Within GGA-PBEsol, ordered WGe<sub>0.8</sub>Si<sub>1.2</sub> (Cm) (under biaxial strain of +2% in the (001) plane) is found to have a lattice constant a of 12.83 Å, a lattice constant b of 3.310 Å, a lattice constant c of 10.19 Å, a density of 10.58 g/cm³, a mean distance to the nearest neighbour of 2.618 Å and a shortest distance from Ge to its first shell of neighbours of 2.612 Å. ordered Ge<sub>0.5</sub>Si<sub>0.5</sub>O<sub>2</sub> (Cmmm) (under biaxial strain of -0.8% in the (001) plane) was studied in SevenNet-l3i5 (machine-learned potential), where its volume equals 8.7 Å³ per atom. disodium oxide (Pn-3m) (at p = 2 GPa) was studied in MACE-MPA-0 (machine-learned potential), where its volume equals 19.9 Å³ per atom. In experiments on Na2O (Fm-3m) at ambient pressure, the volume is 14.25 Å³/atom (diffraction). Within GGA-PBEsol, rock-salt PbSe (Fm-3m) (at 1.5 GPa) is found to have a lattice constant a of 6.050 Å, a density of 8.586 g/cm³, a mean distance to the nearest neighbour of 3.025 Å, a shortest distance from Pb to its first shell of neighbours of 3.025 Å, a longest distance from Pb to its first shell of neighbours of 3.025 Å and a change in volume of -2.606 %. Experiment gives PbSe (rock salt, Fm-3m) at ambient pressure a = 6.14 Å (298 K) and a density of 8.26 g/cm³. Ti<sub>2</sub>Ga (P6<sub>3</sub>/mmc) (at p = 2.5 GPa) was studied in GGA-PBE, where its density of states within about 0.2 eV of the Fermi level equals 1.086 states/eV per atom. Within WC, Y2Sc5N7 (R-3m) (remark: doubtful: it includes the strain energy of another functional's geometry) is found to have a formation energy of -2.23 eV per atom. titanium orthosilicate (P-6m2) (uniaxial [11-20] strain of +1%, laterally clamped) was studied in GGA-PBE, where its mean distance to the nearest neighbour equals 1.679 Å, its shortest distance from O to its first shell of neighbours equals 1.623 Å and its longest distance from O to its first shell of neighbours equals 1.820 Å. Nb<sub>3</sub>V<sub>3</sub>C<sub>4</sub> (P4mm) (at p = 2.5 GPa) was studied in AM05, where its density of states within about 0.2 eV of the Fermi level equals 0.800 states/eV per atom, its spin polarisation near the Fermi level equals -10.39 % and its largest spin moment on one atom equals 0.459 μB. Within DFT-LDA, SnSiS<sub>2</sub>F<sub>2</sub> (Pmn2<sub>1</sub>) (remark: doubtful: it includes the strain energy of another functional's geometry) is found to have a formation energy of -1.50 eV per atom. Cs<sub>4</sub>Au<sub>6</sub>S<sub>5</sub> (P31m) (+4.5% (0001) biaxial strain, out-of-plane dimension fixed) was studied in GGA-PBEsol, where its mean distance to the nearest neighbour equals 2.659 Å, its shortest distance from Cs to its first shell of neighbours equals 3.567 Å and its longest distance from Cs to its first shell of neighbours equals 4.766 Å. WMn (Cmmm) was studied in r²SCAN, where its density of states at the Fermi level equals 0.871 states/eV per atom, its mean Fermi velocity equals 4.533 10⁵ m/s, its spin polarisation near the Fermi level equals -8.18 % and its largest spin moment on one atom equals 2.624 μB. TiSiC<sub>2</sub> (Cm) (+1.6% (001) biaxial strain, out-of-plane dimension fixed) was studied in HSEsol, where its calculated band gap equals 1.65 eV. Within PBEsol+SOC, B2 InY (Pm-3m) is found to have a calculated band gap of 0.00 eV. chalcopyrite copper gallium selenide was studied in r²SCAN+D4 (remark: without LO-TO splitting), where its highest zone-center phonon frequency equals 250 cm⁻¹. Experimentally, it has a highest zone-centre phonon of 273 cm⁻¹ (chalcopyrite, single crystal, E mode, Raman). rutile-type ferrous fluoride was studied in GGA-PBE, where its volume equals 12.5 Å³ per atom. Measurements on FeF2 (P42/mnm) find a volume of 12.16 Å³/atom (diffraction). CdZnTe2 (P3m1) (-1.5% uniaxial strain along [11-20]) was studied in PET-MAD-S 1.6 (machine-learned potential), where its energy relative to the unstrained cell equals 1.046 meV/atom and its uniaxial stress, positive in tension equals -0.709 GPa. Within GGA-PBE, TiVO<sub>3</sub> (R3c) (under biaxial strain of -1.6% in the (11-20) plane) is found to have a volume of 10.2 Å³ per atom. Within GGA-PBEsol, rocksalt indium(III) antimonide is found to have a volume of 27.5 Å³ per atom. As measured, InSb (F-43m) has a volume of 33.85 Å³/atom (diffraction). HfPtS<sub>4</sub> (P2/m) was studied in rVV10, where its calculated smallest direct gap equals 0.910 eV. Within rev-vdW-DF2, GeSi2C2Sn (P3m1) is found to have a density of states within about 0.2 eV of the Fermi level of 0.305 states/eV per atom. Within GGA-PBEsol, cadmium(II) oxide (Fm-3m) is found to have a calculated band gap of 0.00 eV. Experiment gives it a band gap of 0.84 eV (rocksalt, 300 K, indirect). Within GFN1-xTB (tight binding), PbGe<sub>11</sub> (P3m1) is found to have an elastic constant C33 of 114.2 GPa, an elastic constant C44 of 23.10 GPa, a Poisson's ratio (Hill average) of 0.327, a longitudinal speed of sound in a polycrystal of 4.233 km/s, a transverse speed of sound in a polycrystal of 2.146 km/s and an elastic Debye temperature of 243.2 K. RbNa<sub>2</sub>MnF<sub>5</sub> (P4/mbm) was studied in PBE+U, where its lattice constant a equals 6.848 Å and its lattice constant c equals 6.217 Å. β-silicon nitride (under biaxial strain of +1.2% in the (0001) plane) was studied in GGA-PBEsol, where its energy relative to the unstrained cell equals 5.084 meV/atom and its mean in-plane stress, positive in tension equals 6.437 GPa. Within GGA-PBEsol, NbTiN<sub>2</sub> (C2) is found to have a volume of 9.9 Å³ per atom. Within PET-OMat-S (machine-learned potential), Hf2Ti2CN3 (R3m) (+2% biaxial strain in the (0001) plane) is found to have a volume of 11.2 Å³ per atom. PtCoAl2 (P4/mmm) was studied in SevenNet-0 (machine-learned potential), where its lowest optical phonon at the zone centre (negative if imaginary) equals 45.63 cm⁻¹. Within r²SCAN, LiMgPdAu (F-43m) is found to have a volume of 16.0 Å³ per atom. CdFeOS (R3m) (-0.5% uniaxial strain along [0001]) was studied in GGA-PBEsol (remark: doubtful: the average over energy may be far from the value at the Fermi level itself, and can even change the other way), where its density of states within about 0.2 eV of the Fermi level equals 0.699 states/eV per atom. BTO (Amm2) (+4.5% [100] uniaxial strain) was studied in GGA-PBE (remark: without LO-TO splitting), where its highest zone-center phonon frequency equals 517 cm⁻¹. When unstrained BaTiO3 (Amm2) is measured, the highest zone-centre phonon is 532 cm⁻¹ (Raman scattering). BaSrTi2O6 (Amm2) (-1.5% biaxial strain in the (001) plane) was studied in GGA-PBE, where its longest distance from Ba to its first shell of neighbours equals 3.027 Å and its strain normal to the (001) plane equals 5.099 %. Within DFT-LDA, Hf<sub>4</sub>Ta<sub>3</sub> (Imm2) is found to have a longest distance from Hf to its first shell of neighbours of 3.127 Å.